First-principles data

ordered AlSe<sub>0.25</sub>S<sub>0.75</sub> in P3m1, at the lattice parameters of Ga<sub>4</sub>SeS<sub>3</sub> | PBE+D3(BJ) (remark: without LO-TO splitting) | ω<sub>max</sub>(Γ): 486 cm⁻¹
SeSr in Fm-3m, at the lattice parameters of SrS | r2SCAN (remark: without LO-TO splitting) | ω<sub>max</sub>(Γ): 169 cm⁻¹ [experiment: unstrained SeSr (Fm-3m): zone-centre TO phonon 141 cm⁻¹]
MoReS<sub>4</sub>, sheet | r2SCAN (remark: without LO-TO splitting) | ω<sub>max</sub>(Γ): 423 cm⁻¹
ordered GaP<sub>0.2</sub>As<sub>0.8</sub> in R3m | GFN1-xTB (tight binding) (remark: without LO-TO splitting) | ω<sub>max</sub>(Γ): 318 cm⁻¹
rutile O<sub>2</sub>Sn, shear strain of +2.4% between the [100] and [001] directions | AM05 (remark: without LO-TO splitting) | ω<sub>max</sub>(Γ): 718 cm⁻¹ [experiment: unstrained O2Sn (rutile, P42/mnm): highest zone-centre phonon 779.2 cm⁻¹ (powder, Raman)]
B<sub>2</sub>NP in P3m1 | PBE (remark: without LO-TO splitting) | ω<sub>max</sub>(Γ): 956 cm⁻¹
RuCoNiSi6 in P3m1 | PET-OMat-S (machine-learned potential) (remark: without LO-TO splitting) | ω<sub>max</sub>(Γ): 361 cm⁻¹
zircon-type ScPO4 in I41/amd | r2SCAN (remark: without LO-TO splitting) | ω<sub>max</sub>(Γ): 1082 cm⁻¹
wurtzite AlN in P6<sub>3</sub>mc | PBEsol (remark: without LO-TO splitting) | ω<sub>max</sub>(Γ): 714 cm⁻¹ [experiment: AlN (F-43m): highest zone-centre phonon 646 cm⁻¹ (film, infrared spectroscopic ellipsometry)]
Ba2AlTaO6 in Fm-3m | r2SCAN+rVV10 (remark: without LO-TO splitting) | ω<sub>max</sub>(Γ): 791 cm⁻¹
β-Sn in I4<sub>1</sub>/amd, -2% (001) biaxial strain | GFN1-xTB (tight binding) (remark: without LO-TO splitting) | ω<sub>max</sub>(Γ): 229 cm⁻¹ [experiment: Sn (β-Sn, I41/amd): highest zone-centre phonon 126.6 cm⁻¹ (Γ5 mode, zero-pressure value of fit to pressure data, Raman spectroscopy)]
scheelite LaNbO<sub>4</sub>, +1% (001) biaxial strain | PBE (remark: without LO-TO splitting) | ω<sub>max</sub>(Γ): 777 cm⁻¹ [experiment: LaNbO4 (C2/c): highest zone-centre phonon 803 cm⁻¹ (at room temperature, by Raman spectroscopy, on a polycrystal)]